{"formula": "CaP2O6N2H6", "sg": "P21/c", "case": "(10-1) surface", "xc": "r²SCAN+rVV10", "VBM depth below vacuum [eV]": 5.89}
{"formula": "orthorhombic HgV2O6", "sg": "#61", "case": "(001) surface plane", "xc": "r²SCAN+rVV10", "VBM depth below vacuum [eV]": 7.86}
{"formula": "monoclinic BaMn(PO4)2", "sg": "#12", "case": "(11-2) surface plane", "xc": "r²SCAN+U", "VBM depth below vacuum [eV]": 7.51}
{"formula": "alpha-PbO2-type SnO2", "sg": "#60", "case": "(110) surface plane", "xc": "r²SCAN+rVV10", "VBM depth below vacuum [eV]": 7.48, "expt.": "SnO2 (rutile, P42/mnm): ionisation energy = 8.5 eV"}
{"formula": "hexagonal Al4AsP3", "sg": "#186", "case": "(10-10) surface plane", "xc": "r²SCAN+rVV10", "VBM depth below vacuum [eV]": 5.77}
{"formula": "marcasite NaO2", "case": "(101) surface plane", "xc": "r2SCAN", "VBM depth below vacuum [eV]": 4.07}
{"formula": "orthorhombic Mg2CoN2", "sg": "#67", "case": "(001) surface plane", "xc": "r²SCAN+rVV10", "VBM depth below vacuum [eV]": 4.59}
{"formula": "rhombohedral MgCdS2", "sg": "#166", "case": "(10-14) surface plane", "xc": "r²SCAN+rVV10", "VBM depth below vacuum [eV]": 5.58}
{"formula": "stannite Cu2ZnSiTe4", "sg": "#121", "case": "(001) surface plane", "xc": "r2SCAN", "VBM depth below vacuum [eV]": 4.66}
{"formula": "tetragonal BaBe2As2", "sg": "#139", "case": "(103) surface plane", "xc": "r²SCAN+rVV10", "VBM depth below vacuum [eV]": 3.84}
{"formula": "rhombohedral Cr2Pa2O11", "sg": "#166", "case": "(0001) surface plane, spin-restricted", "xc": "r2SCAN", "VBM depth below vacuum [eV]": 8.62}
{"formula": "tetragonal Bi2PdO4", "sg": "#130", "case": "(001) surface plane", "xc": "r2SCAN", "VBM depth below vacuum [eV]": 4.57}